DFT results

TiN (P-62m) by GFN1-xTB (tight binding) => cell volume per atom 10 A^3/atom; vs measured: TiN (Fm-3m): volume 9.51 Å³/atom (diffraction)
Cd₃PClI₂ (#6) by HSE06 hybrid DFT => cell volume per atom 36 A^3/atom
Sr₄Ti₃O₁₀ (#139), (001)-plane biaxial strain: -0.5% by r2SCAN+D3(BJ) => cell volume per atom 12 A^3/atom
LaYNb2O8 (I-4) by SevenNet-0 (machine-learned potential) => cell volume per atom 14 A^3/atom
Hf₂N₂AtBr (#15) by rVV10 => cell volume per atom 24 A^3/atom
aluminum arsenide (#136) by DFT (PBEsol) => cell volume per atom 24 A^3/atom; vs measured: AlAs (F-43m): volume 22.67 Å³/atom (diffraction)
barium orthoplumbate (#55) by DFT (PBEsol) => cell volume per atom 18 A^3/atom; vs measured: Ba2PbO4 (I4/mmm): volume 17.44 Å³/atom (diffraction)
HgZn₄SeTe₄ (#8), (001)-plane biaxial strain: -0.75% by r2SCAN meta-GGA => cell volume per atom 28 A^3/atom
hafnium oxide (#29) by vdW-DF3-opt2 => cell volume per atom 11 A^3/atom; vs measured: HfO2 (P21/c): volume 11.53 Å³/atom (diffraction)
OsPt₅ (#65) by HSE06 hybrid DFT => cell volume per atom 15 A^3/atom
CaZr₂SeO₈ (#65) by HSE06 hybrid DFT => cell volume per atom 12 A^3/atom
SrMg₂PtIn (#107) by r2SCAN meta-GGA => cell volume per atom 25 A^3/atom
ZrTiS4 (P-3m1), -1.5% biaxial strain in the (0001) plane by r2SCAN+rVV10 => cell volume per atom 21 A^3/atom
ordered Ge₀.₂Si₀.₈C (#44) by r2SCAN meta-GGA => cell volume per atom 11 A^3/atom
Lu₂AsBi (#166), (0001)-plane biaxial strain: +2.4% by r2SCAN meta-GGA => cell volume per atom 27 A^3/atom
NaAgF₄ (#140) by r2SCAN+D3(BJ) => cell volume per atom 13 A^3/atom; vs measured: volume 13.50 Å³/atom (diffraction)
TiRu2CN2 (P-3m1) by HSE06 hybrid DFT => cell volume per atom 10 A^3/atom
SrCaGe₂Se₄ (#10) by WC => cell volume per atom 25 A^3/atom
CoMnCr₄Se₈ (#216) by r2SCAN meta-GGA (remark: not the ground state) => cell volume per atom 21 A^3/atom
Ge₄SnSSe₄ (#160), +2.25% uniaxial strain parallel to [11̄00] by HSE06 hybrid DFT => cell volume per atom 24 A^3/atom
BaNi2P2 (I4/mmm) by HSE12 (remark: doubtful: it relaxed to a cell whose proportions differ from the given one's by over 8%) => cell volume per atom 18 A^3/atom
Ba₂P (#58) by WC => cell volume per atom 44 A^3/atom
BaAl (#221) by r2SCAN meta-GGA => cell volume per atom 36 A^3/atom
SrPb5Te6 (C2/m) by DFT (PBEsol) => cell volume per atom 34 A^3/atom